Simulation summary

PBE predicts that CdHgZnS<sub>3</sub> (Imm2) (+2.25% shear strain between [001] and [100]) has an effective mass of electrons of 0.08 m0. PBEsol predicts that YLuH<sub>6</sub>O<sub>6</sub> (P-6) (remark: without LO-TO splitting) has a highest optical phonon frequency at Γ of 3650 cm⁻¹. PBE gives LuMnNi4In2 (R-3m) (+1.6% biaxial strain in the (0001) plane) a unit cell dimension a of 4.472 Å, a lattice parameter c of 21.58 Å, a ρ<sub>calc</sub> of 9.252 g/cc, a mean nearest-neighbour (NN) spacing of 2.595 Å, a shortest Ni–X distance (X in the first shell) of 2.533 Å and a longest Ni–neighbour distance in the first coordination sphere of 3.095 Å. optB86b-vdW predicts that a sheet of TaWMoS<sub>6</sub> (remark: doubtful: it includes the strain energy of another functional's geometry) has a formation enthalpy of -1.0 eV/atom. revPBE predicts that a sheet of NiI<sub>2</sub> has a hole effective mass (harmonic mean over directions) of 0.540 m0 and a maximum spin magnetic moment on a single atom of 1.256 Bohr magnetons. r2SCAN gives MnP-type NiSi (Pnma) (+1.2% uniaxial strain along [001]) a lowest zone-centre optic mode frequency (negative when imaginary) of 158.5 cm⁻¹. PBE+D3(BJ) predicts that LiHO (Pmc2<sub>1</sub>) has a formation enthalpy of -1.6 eV/atom. Experiment gives LiHO (SnO type, P4/nmm) a formation enthalpy of -487.6 kJ/mol (298 K). SevenNet-l3i5 (machine-learned potential) predicts that TiZr<sub>2</sub>Al (R-3m) has a volume per atom of 20 Å³ per atom. PBEsol predicts that FeTeSe (Pmn2<sub>1</sub>) (+0.75% uniaxial strain along [010]) (remark: without LO-TO splitting) has a highest optical phonon frequency at Γ of 293 cm⁻¹. HSE03 predicts that Mg<sub>2</sub>Pb<sub>3</sub>Se<sub>5</sub> (I4/mmm) (-1.6% uniaxial strain along [100]) has a theoretical lowest direct bandgap of 0.964 eV. HSEsol gives 2H-InAs a theoretical band gap of 0.4 eV. Measurements on InAs (wurtzite, P63mc) find a band gap of 0.44 eV (nanostructure, 300 K, polarized photocurrent spectroscopy). HSEsol predicts that In<sub>5</sub>Al<sub>2</sub>PAs<sub>6</sub> (Imm2) (-1.5% biaxial strain in the (001) plane) has a theoretical band gap of 1.0 eV.